DFT results

Calculations on RaSi(PO4)2 [C2/m] with r2SCAN shifted to the HSE06 gap yield a n (λ = 589 nm, E at 9° to a) of 1.64, a RI at 589 nm (along b) of 1.65 and a refractive index n for 589 nm light polarised almost normal to the a–b plane of 1.67. With r2SCAN+U+rVV10 shifted to the HSE06 gap, we obtain for MnSO3·3H2O [P21/c] a refractive index (589 nm, nearly ⊥ bc plane) of 1.62, a RI at 589 nm (along b) of 1.64 and a refractive index (589 nm, 7° from c) of 1.67. Experiment gives MnSO3(H2O)3 (gravegliaite, Pnma) a refractive index of 1.59 (single crystal, at 589 nm, least principal value). With r2SCAN+U+rVV10 shifted to the HSE06 gap, we obtain for MnZrF$_6$·5H$_2$O [C2, monoclinic] a RI at 589 nm (along b) of 1.49, a refractive index n for 589 nm light polarised almost normal to the a–b plane of 1.50 and a n (λ = 589 nm, E at 3° to a) of 1.52. Calculations on CaCuAs$_2$O$_7$ [P2$_1$/c, monoclinic] with r2SCAN shifted to the HSE06 gap yield a refractive index (589 nm, 45° from c) of 1.71, a RI at 589 nm (along b) of 1.80 and a n (λ = 589 nm, E at 25° to a) of 1.81. With r2SCAN+rVV10 shifted to the HSE06 gap, we obtain for C18H13BrN2O2 [Pc] a refractive index (589 nm, 40° from c) of 1.81, a RI at 589 nm (along b) of 1.96 and a n (λ = 589 nm, E at 44° to a) of 2.49. With r2SCAN shifted to the HSE06 gap, we obtain for scheelite-type lanthanum arsenate a refractive index perpendicular to the c axis at 589 nm of 1.89 and a refractive index n in the crystallographic c direction at λ = 589 nm of 1.88. Calculations on Ag$_2$SnGeSe$_4$ [Pmn2$_1$, orthorhombic] with r2SCAN+rVV10 shifted to the HSE06 gap yield a real part of the refractive index for E ∥ a at 589 nm of 2.63, a RI at 589 nm (along b) of 3.23 and a refractive index n in the crystallographic c direction at λ = 589 nm of 3.43. With r2SCAN shifted to the HSE06 gap+SOC, we obtain for K$_3$Al$_2$Bi$_3$ [Cmcm, orthorhombic] a real part of the refractive index for E ∥ a at 589 nm of 3.52, a RI at 589 nm (along b) of 3.25 and a refractive index n in the crystallographic c direction at λ = 589 nm of 3.82. Calculations on C$_{10}$H$_{17}$BN$_4$O$_5$ [P2$_1$, monoclinic] with r2SCAN+rVV10 shifted to the HSE06 gap yield a RI at 589 nm (along b) of 1.59, a refractive index (589 nm, 34° from c) of 1.69 and a n (λ = 589 nm, E at 38° to a) of 1.80. With r2SCAN shifted to the HSE06 gap, we obtain for Na2Pr4O2Cl9 [P21/m] a refractive index (589 nm, nearly ⊥ bc plane) of 1.80, a RI at 589 nm (along b) of 1.84 and a refractive index (589 nm, 3° from c) of 2.51. With r2SCAN shifted to the HSE06 gap, we obtain for dittmarite-type KMgPO$_4$·H$_2$O a real part of the refractive index for E ∥ a at 589 nm of 1.57, a RI at 589 nm (along b) of 1.56 and a refractive index n in the crystallographic c direction at λ = 589 nm of 1.57. Calculations on KHg(CN)2I [Cmcm] with r2SCAN shifted to the HSE06 gap+SOC yield a real part of the refractive index for E ∥ a at 589 nm of 1.97, a RI at 589 nm (along b) of 1.95 and a refractive index n in the crystallographic c direction at λ = 589 nm of 2.03. With r2SCAN+U shifted to the HSE06 gap, we obtain for Mn$_5$Ti$_3$O$_{16}$ [Cm, monoclinic] a refractive index (589 nm, 4° from c) of 2.50, a refractive index (589 nm, nearly ⊥ bc plane) of 2.61 and a RI at 589 nm (along b) of 2.63. Calculations on HgCr$_2$Se$_3$S [Imm2, orthorhombic] with r2SCAN shifted to the HSE06 gap yield a real part of the refractive index for E ∥ a at 589 nm of 3.94, a RI at 589 nm (along b) of 3.84 and a refractive index n in the crystallographic c direction at λ = 589 nm of 3.97. With r2SCAN shifted to the HSE06 gap, we obtain for Cs$_5$IO$_6$ [C2/m, monoclinic] a n (λ = 589 nm, E at 8° to a) of 1.80, a RI at 589 nm (along b) of 1.81 and a refractive index n for 589 nm light polarised almost normal to the a–b plane of 1.83. Calculations on SrFeN$_2$ [P$\bar{1}$, triclinic] with r2SCAN shifted to the HSE06 gap yield a n (λ = 589 nm, E at 19° to a) of 2.71, a refractive index at 589 nm in a direction 35° from the b axis of 2.75 and a refractive index (589 nm, 14° from c) of 3.77. Calculations on C$_8$H$_{10}$CdCl$_2$N$_4$ [Pc, monoclinic] with r2SCAN+rVV10 shifted to the HSE06 gap yield a refractive index n in the crystallographic c direction at λ = 589 nm of 1.65, a RI at 589 nm (along b) of 1.76 and an index of refraction for 589 nm light polarized perpendicular to the bc-plane of 1.86. With r2SCAN+rVV10 shifted to the HSE06 gap, we obtain for La$_2$SiAt$_2$ [P$\bar{3}$m1, trigonal] a refractive index perpendicular to the c axis at 589 nm of 2.35 and a refractive index n in the crystallographic c direction at λ = 589 nm of 2.85. Calculations on MgTiMo(PO$_4$)$_3$ [R3c, rhombohedral] with r2SCAN+U shifted to the HSE06 gap yield a refractive index perpendicular to the c axis at 589 nm of 1.86 and a refractive index n in the crystallographic c direction at λ = 589 nm of 2.44. With r2SCAN+rVV10 shifted to the HSE06 gap, we obtain for K$_5$AuO$_2$Se [P4/mmm, tetragonal] a refractive index perpendicular to the c axis at 589 nm of 1.78 and a refractive index n in the crystallographic c direction at λ = 589 nm of 1.92. With r2SCAN shifted to the HSE06 gap, we obtain for CaPb$_2$As$_2$O$_6$ [C2/m, monoclinic] a RI at 589 nm (along b) of 2.24, a refractive index (589 nm, nearly ⊥ bc plane) of 2.32 and a refractive index (589 nm, 3° from c) of 2.47. With r2SCAN+rVV10 shifted to the HSE06 gap, we obtain for K$_4$CdP$_2$ [R$\bar{3}$m, rhombohedral] a refractive index perpendicular to the c axis at 589 nm of 2.35 and a refractive index n in the crystallographic c direction at λ = 589 nm of 3.34. With r2SCAN+rVV10 shifted to the HSE06 gap, we obtain for C$_{12}$H$_{17}$KO [P2$_1$, monoclinic] a RI at 589 nm (along b) of 1.64, a n (λ = 589 nm, E at 23° to a) of 1.71 and a refractive index (589 nm, 13° from c) of 1.76. With r2SCAN+rVV10 shifted to the HSE06 gap, we obtain for KNa$_2$SbSe$_4$ [I$\bar{4}$2m, tetragonal] a refractive index perpendicular to the c axis at 589 nm of 2.35 and a refractive index n in the crystallographic c direction at λ = 589 nm of 2.29. With r2SCAN shifted to the HSE06 gap, we obtain for Na$_2$Hg$_2$IrO$_6$ [C2/m, monoclinic] a refractive index at 589 nm in a direction 18° from the b axis of 2.35, a n (λ = 589 nm, E at 18° to a) of 2.54 and a refractive index n in the crystallographic c direction at λ = 589 nm of 4.45. Calculations on Na$_2$Y$_2$HfSe$_6$ [C2/m, monoclinic] with r2SCAN+rVV10 shifted to the HSE06 gap yield an index of refraction at 589 nm for light polarized perpendicular to the ab-plane of 2.49, a real part of the refractive index for E ∥ a at 589 nm of 2.77 and a RI at 589 nm (along b) of 2.79. Calculations on Ba2MnB6O12 [R-3] with r2SCAN+U shifted to the HSE06 gap yield a refractive index perpendicular to the c axis at 589 nm of 1.73 and a refractive index n in the crystallographic c direction at λ = 589 nm of 1.64. Calculations on K$_6$MnTe$_4$ [P6$_3$mc, hexagonal] with r2SCAN+rVV10 shifted to the HSE06 gap yield a refractive index perpendicular to the c axis at 589 nm of 2.18 and a refractive index n in the crystallographic c direction at λ = 589 nm of 2.16. With r2SCAN shifted to the HSE06 gap, we obtain for CoP2 [P21/c] a RI at 589 nm (along b) of 4.99, a n (λ = 589 nm, E at 28° to a) of 5.00 and a refractive index (589 nm, 52° from c) of 5.49. Calculations on CaSn(PO$_4$)$_2$ [P$\bar{3}$, trigonal] with r2SCAN shifted to the HSE06 gap yield a refractive index perpendicular to the c axis at 589 nm of 1.69 and a refractive index n in the crystallographic c direction at λ = 589 nm of 1.74. With r2SCAN+rVV10 shifted to the HSE06 gap, we obtain for (NH4)2BeF4 [Pnma] a real part of the refractive index for E ∥ a at 589 nm of 1.42, a RI at 589 nm (along b) of 1.40 and a refractive index n in the crystallographic c direction at λ = 589 nm of 1.41. When it is measured, the refractive index is 1.403 (powder, at 589 nm, greatest principal value, grain immersion in white light) and the refractive index is 1.399 (middle principal value). Calculations on Na$_4$CuPd$_3$O$_8$ [C2/m, monoclinic] with r2SCAN shifted to the HSE06 gap yield a n (λ = 589 nm, E at 29° to a) of 2.27, a RI at 589 nm (along b) of 2.70 and a refractive index (589 nm, 58° from c) of 2.98.